Computed values

gold, under 2 GPa pressure / PBE+D3 / atomic volume: 17.0 Å^3/atom; vs measured: Au (Fm-3m) at ambient pressure: volume 16.88 Å³/atom (293 K, diffraction)
CdCS3 (space group R-3c) / SevenNet-l3i5 (machine-learned potential) / atomic volume: 21.1 Å^3/atom
dimagnesium silicate (space group Fd-3m) / GGA-PBE / atomic volume: 9.8 Å^3/atom; vs measured: volume 9.36 Å³/atom (diffraction)
rock-salt sodium iodide / MS2 / atomic volume: 33.5 Å^3/atom; vs measured: volume 33.90 Å³/atom (diffraction)
B1 barium monotelluride / GGA-PBEsol / atomic volume: 41.8 Å^3/atom; vs measured: volume 42.62 Å³/atom (diffraction)
naquite (iron monosilicide) / r²SCAN+rVV10 / atomic volume: 10.6 Å^3/atom
zinc monoselenide (space group Fm-3m) / LAK / atomic volume: 19.8 Å^3/atom; vs measured: ZnSe (F-43m): volume 22.55 Å³/atom (diffraction)
trilithium arsenide (space group P63/mmc) / PBEsol+D3(BJ) / atomic volume: 14.6 Å^3/atom; vs measured: volume 16.27 Å³/atom (diffraction)
B3 zinc monoxide, biaxially strained by -2% in the (111) plane / GGA-PBEsol / atomic volume: 11.5 Å^3/atom; vs measured: unstrained ZnO (P63mc): volume 11.80 Å³/atom (diffraction)
HfSiC2 (space group R3m), +1% uniaxial strain along [0001] / MACE-MPA-0 (machine-learned potential) / atomic volume: 13.5 Å^3/atom
Zr2N2S (space group P-3m1), biaxially strained by -1% in the (0001) plane / PET-MAD-S 1.6 (machine-learned potential) / atomic volume: 14.4 Å^3/atom; vs measured: unstrained Zr2N2S (P-3m1): volume 14.43 Å³/atom (diffraction)
galena (lead monosulfide) / GGA-PBE / atomic volume: 27.6 Å^3/atom; vs measured: volume 25.98 Å³/atom (200 K, diffraction)
ferroelectric LiNbO3 (space group R3c) / GGA-PBE / atomic volume: 11.0 Å^3/atom; vs measured: volume 10.62 Å³/atom (300 K, diffraction)
TiMo3 (space group P2/m) / LDA / atomic volume: 15.0 Å^3/atom
CsCl-type YZn, biaxially strained by +1% in the (001) plane / GGA-PBE / atomic volume: 22.7 Å^3/atom; vs measured: unstrained YZn (Pm-3m): volume 22.90 Å³/atom (diffraction)
hcp scandium (space group P63/mmc) / r²SCAN / atomic volume: 24.9 Å^3/atom; vs measured: volume 24.97 Å³/atom (diffraction)